Simulation summary

trigonal LiCAF (LiCaAlF₆) (space group P3̄1c); r2SCAN, at 300 K with vibrations; phonon-corrected volume V at 300 K from the r2SCAN meta-GGA 11.76 Å³ per atom; vs expt.: volume = 11.57 Å³/atom (diffraction)
monoclinic Cu₂ZnSiTe₂S₂ (space group C2); DFT-r2SCAN; compression modulus 69 GPa
tetragonal SrAcBi₆ intermetallic (space group P4/mmm); r2SCAN+rVV10; compression modulus 52 GPa
hexagonal ScCd₃ intermetallic (space group P6₃/mmc), (0001) facet; r2SCAN+rVV10; surface energy 1.04 J/m^2
rhombohedral palladium aluminum silicide (Pd₄Al₃Si) (space group R3), (112̄0) facet; DFT-r2SCAN; surface energy 1.60 J/m^2
cubic ordered ZnSe₀.₇₅S₀.₂₅ (space group P4̄3m); DFT-HSE06; net magnetic moment μ 0.00 μB per atom
monoclinic Ni₇Pd₅ intermetallic (space group C2/m); DFT-r2SCAN; net magnetic moment μ 0.62 μB per atom
michenerite (BiPdTe), neutral Bi vacancy (V_{Bi}), Bi-rich; DFT-r2SCAN; defect formation energy 1.61 eV
tetragonal yttrium chromate(V) (YCrO₄) (space group I4₁/amd); r2SCAN+U; frequency of the lowest Γ-point optical mode 88 1/cm
wurtzite zinc oxide, interstitial I (Iᵢ); the study of a defect in DD-RSH-CAM (with r2SCAN's lattice and size correction); donor level below the CBM (DD-RSH-CAM) 0.26 eV; DD-RSH-CAM energy separation between the deepest defect level and the nearer of the VBM and CBM 1.19 eV
ZnNiGeO4 (space group Imma); r2SCAN+U; compression modulus 201 GPa
rhombohedral BiSiTe₃ (space group R3̄); DFT-HSE06; calculated energy band gap 1.24 eV; vs expt.: band gap = 0.25 eV (infrared absorption edge)
Sr4Mg3CdCo4(PO4)8 (space group P1); r2SCAN+U; density 4.11 g/cm^3; energy relative to competing phases 6 meV atom⁻¹
monoclinic zirconia; DFT-HSE06; calculated smallest direct band-gap energy E_g,dir 5.26 eV; vs expt.: smallest direct gap = 5.3 eV (monoclinic, electron energy loss spectroscopy)
tetragonal bismuth gallium selenide (BiGa₂Se₄) (space group P4/nnc); r2SCAN+rVV10; formation energy -0.63 eV atom⁻¹
orthorhombic sodium silver oxide (NaAg₃O₂) (space group Ibam); DFT-r2SCAN; V/N 15.8 Å³ per atom; vs expt.: volume = 16.00 Å³/atom (diffraction)
Mn3Ni (space group P63/mmc); DFT-r2SCAN; magnetization allowing for noncollinear spins 0.00 T; stabilization energy of the lowest collinear or noncollinear state relative to the ferromagnet 219 meV per magnetic atom
monoclinic CuSbAs₂ (space group P2₁/c); DFT-r2SCAN; calculated energy band gap 0.00 eV
orthorhombic zirconium tantalum oxide (Zr₁₅TaO₃₂) (space group I222), (103) facet; DFT-r2SCAN; surface energy 1.38 J/m^2
La5CuAg4 (space group P4/mmm), (110) surface; DFT-r2SCAN; work function 3.01 eV
hexagonal SrCd₂ intermetallic (space group P6/mmm), (101̄2) facet; r2SCAN+rVV10; work function 3.02 eV
monoclinic In₃AsS₃ (space group Cm); DFT-r2SCAN; V/N 28.1 Å³ per atom
cubic magnesium nitrate (Mg(NO₃)₂) (space group Pa3̄); an optimally tuned hybrid; calculated energy band gap 8.48 eV
tetragonal silver copper gallium selenide (AgCuGa₂Se₄) (space group I4̄); an optimally tuned hybrid (PBE-based); tuned short-range exact-exchange mixing parameter 30.4 %; Wannier function spread (tuning orbital) 2.51 Å²